With MACE-MPA-0 (machine-learned potential), we obtain for La₄Ti₄SiGeO₁₈ (space group Cm) a volume of 13.0 Å³/atom.
Calculations on Hf₂BiN (space group P6₃/mmc) with PBEsol yield a volume of 17.2 Å³/atom.
With HSE06, we obtain for Mo2Ru4IrAl (space group R-3m) a volume of 14.0 Å³/atom.
Calculations on SrCaSn₂N₄ (space group P4mm) with PET-OMAD-S (machine-learned potential) yield a volume of 16.0 Å³/atom.
With vdW-DF-cx, we obtain for Hf₂Al (space group P6₃/mmc) a volume of 19.4 Å³/atom.
Calculations on MnO (space group Cmc2₁) with LDA+U yield a volume of 12.7 Å³/atom. When MnO (Fm-3m) is measured, the volume is 10.97 Å³/atom (diffraction).
Calculations on SnSi₇ (space group P3m1) with GFN1-xTB (tight binding) yield a volume of 23.0 Å³/atom.
Calculations on Pt2PdCu3 (space group P4/mmm) with HSE06 yield a volume of 13.6 Å³/atom.
With HSE06, we obtain for Cd2SnGeAs4 (space group I-4) a volume of 26.8 Å³/atom.
Calculations on CdRh2In (space group Fm-3m) with r²SCAN+SOC yield a volume of 16.3 Å³/atom.
With r2SCAN, we obtain for Sc2RuIn (space group P4/mmm) (at 1.5 GPa) a volume of 19.1 Å³/atom. Experiment gives Sc2RuIn (P4/mmm) at ambient pressure a volume of 19.23 Å³/atom (293 K, diffraction).
With HISS+SOC, we obtain for AgIn₃P₂Te₂ (space group P-4m2) a volume of 29.1 Å³/atom.
With r2SCAN, we obtain for Al₅N₄As (space group I-4m2) a volume of 12.3 Å³/atom.
Calculations on AgAl₇ (space group P-1) with r2SCAN yield a volume of 16.2 Å³/atom.
With r2SCAN, we obtain for CsAgCl2 (space group P4/nmm) a volume of 31.6 Å³/atom. Experiment gives CsAgCl2 (Cmcm) a volume of 29.84 Å³/atom (diffraction).
Calculations on HfZrS4 (space group P-3m1) with MACE-MPA-0+D3(BJ) (machine-learned potential) yield a volume of 21.8 Å³/atom.